Simulation summary

- hexagonal La2O2S: vdW-DF-cx lattice constant a 4.025 Å, lattice constant c 6.890 Å [observed: a = 4.052 Å (powder XRD)]
- Y-211 (BaY2CuO5): PBEsol lattice constant a 12.074 Å, lattice constant b 5.619 Å, lattice constant c 7.103 Å [observed: a = 12.181, b = 5.658, c = 7.132 Å (diffraction, on the paper's own axes)]
- Bi4Ge3O12 in I-43d: SCAN lattice constant a 10.509 Å [observed: a = 10.52 Å]
- tetragonal Na3SbS4 in P-421c, #114: r2SCAN lattice constant a 7.133 Å, lattice constant c 7.340 Å [observed: a = 7.167, c = 7.299 Å (298 K, powder XRD)]
- Na2In2GeSe6 in Cc, #9: revPBE+D3 lattice constant a 12.753 Å, lattice constant b 7.895 Å, lattice constant c 12.705 Å, cell angle β 109.46 degrees
- scheelite-type SrMoO4 in I41/a: MS2 lattice constant a 5.407 Å, lattice constant c 11.982 Å [observed: a = 5.36, c = 11.94 Å (scheelite)]
- GaAs: LAK lattice constant a 5.758 Å [observed: a = 5.65 Å (zincblende, 298 K)]
- Pd2MnSn in Fm-3m: PBE+D3 lattice constant a 6.343 Å [observed: a = 6.38 Å (L21, 298 K)]
- alpha-GeSe: PBEsol lattice constant a 10.684 Å, lattice constant b 3.845 Å, lattice constant c 4.298 Å [observed: a = 10.833, b = 3.836, c = 4.395 Å (orthorhombic alpha-GeSe, single crystal, 250.7 K, Pnma setting, single-crystal XRD, on the paper's own axes)]
- Tl2O3 in Ia-3: HSE06 lattice constant a 10.555 Å [observed: a = 10.59 Å (D5_3 (bixbyite type), diffraction)]
- defect chalcopyrite ZnGa2Se4: r2SCAN+rVV10 lattice constant a 5.527 Å, lattice constant c 10.868 Å [observed: a = 5.496, c = 10.99 Å (defect chalcopyrite, 298 K, structure assignment uncertain)]
- fluorite-type LaH2 in Fm-3m: r2SCAN lattice constant a 5.665 Å [observed: a = 5.666 Å (fluorite, 298 K)]
- TbInO3 in P63cm: r2SCAN+D3 lattice constant a 6.294 Å, lattice constant c 12.253 Å [observed: a = 6.319, c = 12.295 Å (hexagonal YMnO3 type)]
- elpasolite Cs2NaBiCl6: LDA lattice constant a 10.554 Å [observed: a = 10.839 Å (cubic double perovskite, single crystal, 300 K, X-ray diffraction)]
- Lu in P63/mmc: revPBE+D3 lattice constant a 3.453 Å, lattice constant c 5.376 Å [observed: a = 3.505, c = 5.549 Å (hcp, 297 K)]
- Sc5Ga3 in P63/mcm, #193: revPBE lattice constant a 8.169 Å, lattice constant c 6.001 Å [observed: a = 8.067, c = 6.036 Å (Si3Mn5 type)]
- rock-salt LaN in Fm-3m, #225: r2SCAN+D4 lattice constant a 5.291 Å [observed: a = 5.28 Å (rock-salt)]
- LiAlO2 in P41212: PBE+D3 lattice constant a 5.161 Å, lattice constant c 6.248 Å [observed: a = 5.168, c = 6.256 Å (single crystal, 298 K, single-crystal neutron diffraction)]
- ScSI in Pmmn, #59: MS2 lattice constant a 3.915 Å, lattice constant b 5.085 Å, lattice constant c 9.517 Å
- rhombohedral LaAlO3: revTPSS lattice constant a 5.366 Å, lattice constant c 13.110 Å [observed: a = 3.79 Å (pseudo-cubic perovskite, single crystal, pseudo-cubic lattice parameter)]
- ScAlO3 perovskite: RPBE lattice constant a 5.290 Å, lattice constant b 7.385 Å, lattice constant c 5.007 Å [observed: a = 5.231, b = 7.2, c = 4.936 Å (293 K, diffraction, on the paper's own axes)]
- gamma-InSe in R3m, #160: rev-vdW-DF2 lattice constant a 4.056 Å, lattice constant c 25.126 Å [observed: a = 4, c = 24.946 Å (γ-3R, single crystal)]
- GdFeO3 in Pnma, #62: LAK lattice constant a 5.669 Å, lattice constant b 7.731 Å, lattice constant c 5.390 Å [observed: a = 5.608, b = 7.668, c = 5.349 Å (powder XRD, on the paper's own axes)]
- Cs2ZnGe3S8 in P21/c, #14: r2SCAN+D4 (remark: it relaxed far from the starting structure) lattice constant a 7.277 Å, lattice constant b 17.006 Å, lattice constant c 15.377 Å, cell angle β 125.37 degrees